Computed values

| formula | space group | system | experimental value | functional | volume [Å³ per atom] |
|---|---|---|---|---|---|
| beta-Cu2HgI4 | I-42m | ε_[001] = -1.5%, uniaxial | unstrained Cu2HgI4 (I-42m): volume = 32.45 Å³/atom (diffraction) | PBEsol | 31.5 |
| La2O2Se | I4/mmm | +0.5% isotropic strain within the (001) plane | unstrained La2O2Se (P-3m1): volume = 20.44 Å³/atom (diffraction) | PET-OMat-S (machine-learned potential) | 21.0 |
| In2ZrF6 | P-3m1 | - | - | rVV10 | 17.7 |
| TaV2C2 | R-3m | - | - | r2SCAN-L | 11.2 |